First-principles data

At the DFT (r2SCAN) level, TiWB2 (#38) shows a ΔEf of -0.83 eV/atom.

At the SG4 level, PbHg3Te4 (P-43m) (remark: without LO-TO splitting) shows a highest optical phonon frequency at Γ of 121 cm⁻¹.

According to DFT (r2SCAN), LaFeF6 (Fm-3m) has a ΔEf of -3.46 eV/atom.

At the DFT (r2SCAN) level, Co2AlSi (#225) ((110) biaxial strain, ε = -0.8%) shows a lowest optical phonon frequency at Γ (imaginary shown as negative) of 252.0 cm⁻¹.

According to DFT (r2SCAN), Sc4Ir2Pt (#166) has a ΔEf of -1.10 eV/atom.

According to HSE06+D3(BJ), ordered Y2GeBr1.5Cl0.5 (#8) (remark: doubtful) has an electron band mass of 0.27 m0.

According to PET-OMat-S (machine-learned potential), Ba3STe2 (#139) has a lowest optical phonon frequency at Γ (imaginary shown as negative) of 31.92 cm⁻¹.

According to MACE-MPA-0 (machine-learned potential), ScTiIrGa (P4mm) has a ΔEf of -0.70 eV/atom.

According to HSE03, In2Ga2N3As (#25) has a calculated bandgap of 0.00 eV.

According to DFT (PBEsol), FrRuCl6 (#148) (remark: not the ground state) has a net magnetic moment μ of 0.38 Bohr magnetons per atom.

According to DFT (r2SCAN), NaLi5 (#189) has an average DOS within approximately ±0.4 eV of the Fermi level of 0.438 states/eV per atom and a mixing energy relative to Na and Li in the P63/mmc structure of 29.65 meV atom⁻¹.

According to PET-OMat-S (machine-learned potential), Sr2CuAl (#160) has a V/N of 33.6 Å³ per atom.

According to DFT (r2SCAN), CaPtBN (#129) has a C33 of 273.7 GPa, a C44 of 67.31 GPa, an isotropic Poisson ratio (VRH) of 0.291, an aggregate compressional wave velocity VP of 5.602 km s⁻¹, a polycrystalline transverse sound velocity of 3.043 km s⁻¹ and a ΘD (elastic) of 423.4 K.

According to DFT (r2SCAN), ZrTaW2Ge2 (P4mm) has a calculated density of 12.80 g/cc, an avg. NN distance rNN of 2.691 Å, a lattice parameter a of 3.769 Å, a unit cell dimension c of 7.173 Å and a mean W-site bond distance (CN = 8) of 2.690 Å.

According to hybrid DFT (HSE06), NbVFe (#74) ((010) biaxial strain, ε = -1.2%) has an average DOS within approximately ±0.2 eV of the Fermi level of 0.463 states/eV per atom, an energy difference ΔE with respect to the unstrained lattice of 5.877 meV atom⁻¹ and an average in-plane stress (tensile positive) of -5.872 GPa.

According to hybrid DFT (HSE06), BaCaAs2 (P-6m2) (+2% uniaxial strain along [1-100], other dimensions held) has a calculated Eg^dir of 1.130 eV, an energy difference ΔE with respect to the unstrained lattice of 2.931 meV atom⁻¹ and a σ_uniaxial (tensile > 0) of 1.476 GPa.

According to DFT (r2SCAN), CaPd2SiAs (I4mm) has a ρλ product along [001] of 10.06 10⁻¹⁶ Ω m².

At the DFT (r2SCAN) level, TaWGe2Si2 (#12) shows a resistivity ρ at 300 K of 15.6 μΩ·cm.

According to DFT (PBEsol), PdCu (#166) has an aggregate compressional wave velocity VP of 5.099 km s⁻¹, a polycrystalline transverse sound velocity of 2.566 km s⁻¹ and a ΘD (elastic) of 363.2 K.

At the hybrid DFT (HSE06) level, ZrTiAg (#107) (-1% uniaxial strain parallel to [100]) shows an average DOS within approximately ±0.2 eV of the Fermi level of 0.374 states/eV per atom, an average band velocity magnitude at EF of 5.002 10⁵ m/s, an energy difference ΔE with respect to the unstrained lattice of 0.751 meV atom⁻¹ and a σ_uniaxial (tensile > 0) of -1.245 GPa.

At the DFT (PBEsol) level, AlB2As3 (#119) (remark: without LO-TO splitting) shows a highest optical phonon frequency at Γ of 648 cm⁻¹.

According to DFT (PBEsol), ZrZn2Sb (#119) has a C13 of 56.59 GPa, a C33 of 200.7 GPa, a C44 of 72.61 GPa, a ħω_p (directional average) of 4.205 eV, an unscreened plasma energy in the basal plane of 4.548 eV and a Drude plasma frequency for light polarized along c of 3.414 eV.

At the DD-RSH-CAM level, cubic SrF2 (Fm-3m) shows a calculated Eg^dir of 12.98 eV.

According to PBEsol+DMFT, 1T-CoTe2 has a calculated bandgap of 0.00 eV. Measurements on CoTe2 (Pnnm) find a band gap of 0 eV (a metal, no gap).

At the GW (G0W0@PBE) level, CdZn2S3 (#119) ((001) biaxial strain, ε = +3%) shows a calculated bandgap of 2.52 eV.

At the DFT (PBEsol) level, Li2MgSnSe2Te2 (#5) shows a lowest optical phonon frequency at Γ (imaginary shown as negative) of 46.89 cm⁻¹.

According to hybrid DFT (HSE06), SrGeSb2O8 (#12) has a V/N of 14.6 Å³ per atom.

At the DFT (LDA) level, Sc2RuAl (Fm-3m) shows an average DOS within approximately ±0.2 eV of the Fermi level of 0.537 states/eV per atom and an average band velocity magnitude at EF of 4.759 10⁵ m/s.

According to hybrid DFT (HSE06), SrScAgS3 (#63) has a calculated bandgap of 2.31 eV.

At the DFT (LDA) level, Mo3PdSe8 (#148) shows a net magnetic moment μ of 0.26 Bohr magnetons per atom.

According to vdW-DF2, ordered BeHgS0.5Te1.5 (#25) (under biaxial strain of -3% in the (001) plane, other dimensions fixed) (remark: without LO-TO splitting) has a highest optical phonon frequency at Γ of 470 cm⁻¹.

At the DFT (PBEsol) level, Ag4Pd2GaAl (P-6m2) shows a V/N of 16.7 Å³ per atom.